Calculated properties

Crystal; Symmetry; System; Functional; Remark; Volume [Å³ per atom]; measured
Pd₂AuNi₅; Cmmm; -; EAM (force field); -; 12.8; -
3R-MoSe2; R3m; -; rVV10; -; 21.3; -
Ti2Hg; I4/mmm; -; rVV10; -; 18.7; -
MgLiRbSe₂; I-4m2; -; HSE06 hybrid DFT; -; 26.4; -
CdWN2; P63/mmc; -; r2SCAN meta-GGA; -; 11.4; -
ordered ZnS₀.₄Se₀.₄Te₀.₂; R3m; -; DFT-LDA; -; 21.5; -
SnCaSe₂; P4/mmm; -; r2SCAN meta-GGA; -; 26.8; -
MoW₂S₅Se; Cm; -; PET-OMAD-S+D3(BJ) (machine-learned potential); -; 16.8; -
ScNa₃Cl₆; R-3; -; GGA-PBEsol; -; 24.6; -
YKSe₂; R3m; -; BLYP; -; 31.2; -
Hf₂N₂S; P-3m1; at 8 GPa; MS2; -; 13.4; -
MoNbN; P4/nmm; (001) in-plane biaxial strain of -1%; r2SCAN meta-GGA; -; 12.2; -
In₄AlPBi₄; I-4m2; -; r2SCAN meta-GGA; -; 34.4; -
AlHg₂AgTe₄; I-42m; at 6 GPa; GGA-PBEsol; -; 29.0; -
TaKN₂; I-42d; -; GGA-PBEsol; -; 18.1; -
ordered Zn₀.₇₅Cd₀.₂₅S₀.₂₅Te₀.₇₅; Cm; -; HSE06 hybrid DFT; -; 27.9; -
Mo₂TaN₃; R32; -; OFR2; -; 10.3; -
MoGaO3; P21/m; -; GGA-PBEsol; not the ground state; 12.7; -
Al₄Fe₅Si; P4/mmm; (110) in-plane biaxial strain of +1.5%; PET-OMat-S (machine-learned potential); -; 11.8; -
Al2PSb; R3m; -; revTPSS; -; 24.8; -
HgCd₂Te₃; P3m1; -; PET-OMAD-S (machine-learned potential); -; 34.4; -
Al₅InAs₃P₃; P3m1; -; r2SCAN-L; -; 22.4; -
InTe-I; -; -; PET-OMat-S (machine-learned potential); -; 33.8; InTe (Fm-3m): volume = 29.22 Å³/atom (diffraction)
stannite-type SnZnCu₂Se₄; -; uniaxially strained by -2.4% along [110]; HISS; -; 22.8; unstrained SnZnCu2Se4 (I-42m): volume = 22.93 Å³/atom (diffraction)